## As₂Ba₃O₈ (R3̄m, #166)
r2SCANh results
cell volume per atom: 15.7 Å³/atom
lab value: volume 15.63 Å³/atom (diffraction)

## NbS₆SiSn₂ (P1, #1)
r2SCAN+rVV10 results
cell volume per atom: 23.6 Å³/atom

## GaO₅Sc₂Ti (C2/m, #12)
r2SCAN+U results
cell volume per atom: 13.3 Å³/atom

## Fe₈MnP (P6₃/mmc, #194)
r2SCAN results
cell volume per atom: 11.8 Å³/atom

## MnFeRu2Al2 (P4/mmm)
r2SCAN results
cell volume per atom: 13.3 Å³/atom

## Be2Ni5Mn4Al2Ge5O24 (P1)
r2SCAN results
cell volume per atom: 10.1 Å³/atom

## Al₃O₆Sc (P3̄m1, #164)
r2SCAN results
cell volume per atom: 9.7 Å³/atom

## Cu₄HfO₄ (P1̄, #2)
r2SCAN results
cell volume per atom: 12.2 Å³/atom

## K2Mo2O7 (C2/c)
HSE06 results
cell volume per atom: 18.8 Å³/atom
lab value: K2Mo2O7 (P-1): volume 15.79 Å³/atom (diffraction)

## GePa₂S (R3̄m, #166)
r2SCAN results
cell volume per atom: 22.8 Å³/atom

## GeLi₃S₂ (R3̄m, #166)
r2SCAN results
cell volume per atom: 17.8 Å³/atom

## GaAl3O6 (Pc), no spin
r2SCAN results
cell volume per atom: 8.8 Å³/atom

## BrCoI (I2₁2₁2₁, #24)
r2SCAN+U results
cell volume per atom: 35.2 Å³/atom

## Cu3OCl2 (C2/c)
r2SCAN+U results
cell volume per atom: 15.7 Å³/atom

## Cu5SeS4 (R-3m)
r2SCAN+rVV10 results
cell volume per atom: 17.4 Å³/atom

## Nb2O3 (R-3c)
r2SCAN results
cell volume per atom: 11.6 Å³/atom

## HfSnN2 (R3m)
r2SCAN+rVV10 results
cell volume per atom: 15.4 Å³/atom

## BaS₆Sb₂Sn (C2/c, #15)
r2SCAN results
cell volume per atom: 28.2 Å³/atom

## S₅Sc₂ (P1̄, #2)
r2SCAN+rVV10 results
cell volume per atom: 22.0 Å³/atom

## Cl₂Ga₂O₃Sr (P3̄, #147)
r2SCANh results
cell volume per atom: 15.7 Å³/atom

## F₂Mn (P6̄m2, #187)
r2SCAN+U results
cell volume per atom: 15.4 Å³/atom
lab value: F2Mn (P42/mnm): volume 13.11 Å³/atom (diffraction)

## CrIrNi₂ (I4/mmm, #139)
r2SCAN results
cell volume per atom: 12.0 Å³/atom

## Te (R32, #155), spin polarization neglected
r2SCAN+rVV10 results
cell volume per atom: 42.0 Å³/atom
lab value: Te (P3121): volume 34.00 Å³/atom (diffraction)

## Ag₆MgMo₁₀O₃₃ (P1, #1)
r2SCAN+U results
cell volume per atom: 13.7 Å³/atom

## CuGaS₂ (I4/mcm, #140)
r2SCAN results
cell volume per atom: 17.7 Å³/atom
lab value: CuGaS2 (I-42d): volume 18.72 Å³/atom (diffraction)

## AcMn₂Si₂ (I4/mmm, #139)
r2SCAN results
cell volume per atom: 19.7 Å³/atom

## MnO₂ (Pbcn, #60)
r2SCAN+U results
cell volume per atom: 9.1 Å³/atom
lab value: MnO2 (P42/mnm): volume 9.25 Å³/atom (diffraction)

## SO (P31)
r2SCAN+rVV10 results
cell volume per atom: 19.9 Å³/atom

## C₂Ca (P1̄, #2)
r2SCAN results
cell volume per atom: 14.6 Å³/atom
lab value: C2Ca (Pn-3m): volume 15.68 Å³/atom (diffraction)

## Ag₂O₅S₂ (P1, #1)
r2SCAN+rVV10 results
cell volume per atom: 14.0 Å³/atom

## CoIn (P6/mmm, #191)
r2SCAN results
cell volume per atom: 17.8 Å³/atom

## Al₆Ni₂O₁₁ (P3̄, #147)
r2SCAN+U results
cell volume per atom: 8.7 Å³/atom